Mg4SnGeSi2N8 (space group #1) was studied in PBEsol, where its harmonic average of the effective mass of holes over crystal directions equals 1.929 m0, its G_VRH equals 84.99 GPa, its Young's modulus E in the Hill approximation equals 216.0 GPa, its highest Γ-point phonon frequency of the simulation cell equals 846.8 cm-1 and its mixing enthalpy with respect to Pc Mg2GeSiN4 and Pc Mg2SnSiN4 equals 7.691 meV per atom.
Within LDA, the scandium indium aluminum nitride Sc2InAlN4 (space group #166) is found to have a harmonic average of the effective mass of holes over crystal directions of 0.633 m0.
Within rSCAN, the gallium telluride GaTe (space group #160) is found to have a harmonic average of the effective mass of holes over crystal directions of 0.235 m0. In the lab, GaTe (C2/m) shows a hole mass of 0.6 m_e (single crystal, density-of-states mass from a fit to Hall data).
Within PBEsol, the copper indium gallium oxide Cu2InGaO4 (space group #164) (remark: doubtful) is found to have a harmonic average of the effective mass of holes over crystal directions of 2.850 m0.
Within rev-vdW-DF2, a freestanding sheet of ordered GeS0.5Se0.5 (space group #11) (2 layers) is found to have a harmonic average of the effective mass of holes over crystal directions of 0.315 m0.
Within PBEsol, the barium strontium zirconium oxide Ba3SrZr2O8 (space group #38) (remark: doubtful) is found to have a harmonic average of the effective mass of holes over crystal directions of 1.775 m0.
Zn4S2SeTe (space group #6) was studied in PBEsol, where its harmonic average of the effective mass of holes over crystal directions equals 0.274 m0.
Cs2NbSbW2O12 (space group #12) was studied in PBEsol, where its harmonic average of the effective mass of holes over crystal directions equals 1.749 m0 and its highest Γ-point phonon frequency of the simulation cell equals 934.9 cm-1.
Cd3Ga2GeO8 (space group #8) was studied in LDA (remark: doubtful), where its harmonic average of the effective mass of holes over crystal directions equals 1.066 m0.
Within revPBE, the magnesium cadmium zinc sulfide MgCdZn2S4 (space group #156) is found to have a harmonic average of the effective mass of holes over crystal directions of 0.551 m0.
Within PBEsol, the calcium yttrium selenide CaY2Se4 (space group #10) is found to have a harmonic average of the effective mass of holes over crystal directions of 0.511 m0, a G_VRH of 29.66 GPa, a Young's modulus E in the Hill approximation of 72.81 GPa, a highest Γ-point phonon frequency of the simulation cell of 232.3 cm-1, a VRH Poisson's ratio of 0.227 and a longitudinal wave velocity of the polycrystalline aggregate of 4.266 km/s.
Within LDA, a sheet of WMoS3Se (space group Cm) (2 layers) is found to have a harmonic average of the effective mass of holes over crystal directions of 1.103 m0.
Within LDA, PbCaZrTiO6 (space group #82) is found to have a harmonic average of the effective mass of holes over crystal directions of 1.215 m0 and a highest Γ-point phonon frequency of the simulation cell of 816.4 cm-1.
A sheet of 4H-SnS2 (space group P63mc) (4 layers) was studied in PBE+D3(BJ), where its harmonic average of the effective mass of holes over crystal directions equals 2.014 m0.
ZnCdIn4S8 (space group F-43m) was studied in LDA, where its harmonic average of the effective mass of holes over crystal directions equals 0.939 m0.
Within PBEsol, NaLi3Cu4O4 (space group Imm2) (remark: doubtful) is found to have a harmonic average of the effective mass of holes over crystal directions of 5.770 m0.
the magnesium zinc cadmium oxide Mg8ZnCdO10 (space group #12) was studied in revPBE, where its harmonic average of the effective mass of holes over crystal directions equals 2.027 m0.
Within LDA, Mg3Cd3TeS5 (space group #157) is found to have a harmonic average of the effective mass of holes over crystal directions of 0.423 m0.
A freestanding sheet of ordered SnS0.5Se1.5 (space group #8) (3 layers) was studied in PBEsol+D3, where its harmonic average of the effective mass of holes over crystal directions equals 0.360 m0.
ZrSn2GeO8 (space group I-4) was studied in PBE, where its harmonic average of the effective mass of holes over crystal directions equals 3.156 m0 and its highest Γ-point phonon frequency of the simulation cell equals 703.5 cm-1.
Within rVV10, PtSe2O5 (space group #15) (remark: doubtful) is found to have a harmonic average of the effective mass of holes over crystal directions of 1.039 m0.
Within PBE+D3(BJ), a sheet of gamma-InSe (space group R3m) (3 layers) is found to have a harmonic average of the effective mass of holes over crystal directions of 1.647 m0.
BaSrAu4O8 (space group I-4) was studied in PBE (remark: doubtful), where its harmonic average of the effective mass of holes over crystal directions equals 2.726 m0.
Within PBE, ordered Sn0.5Si0.5O2 (space group #4) (remark: doubtful) is found to have a harmonic average of the effective mass of holes over crystal directions of 4.828 m0.
the rubidium potassium fluoride Rb2KF3 (space group #15) was studied in LDA (remark: doubtful), where its harmonic average of the effective mass of holes over crystal directions equals 5.474 m0.
Within LDA (VWN), a freestanding sheet of thallium oxide Tl2O (space group #166) (1 layer) is found to have a harmonic average of the effective mass of holes over crystal directions of 0.238 m0.
Within PBE+D3(BJ), a sheet of Nb2SeS3Br4 (space group Cm) (2 layers) (remark: doubtful) is found to have a harmonic average of the effective mass of holes over crystal directions of 3.535 m0.
A freestanding sheet of Bi2Sb2SeSTe4 was studied in SCAN, where its harmonic average of the effective mass of holes over crystal directions equals 0.425 m0 and its mixing enthalpy ΔH_mix with respect to BiSbSeTe2 and BiSbSTe2 in the same 2D structure equals 2.046 meV per atom.
Within PBE, CaPbHf2O6 (space group I-42m) is found to have a harmonic average of the effective mass of holes over crystal directions of 1.422 m0.
Within LDA, a sheet of SnGeSe2 (space group P21/m) (2 layers) is found to have a harmonic average of the effective mass of holes over crystal directions of 0.237 m0.
HfSi2O6 (space group #5) was studied in PBEsol, where its harmonic average of the effective mass of holes over crystal directions equals 3.782 m0.
Within r2SCAN, a sheet of Sn3S2Se4 (space group R3) (2 layers) is found to have a harmonic average of the effective mass of holes over crystal directions of 0.435 m0.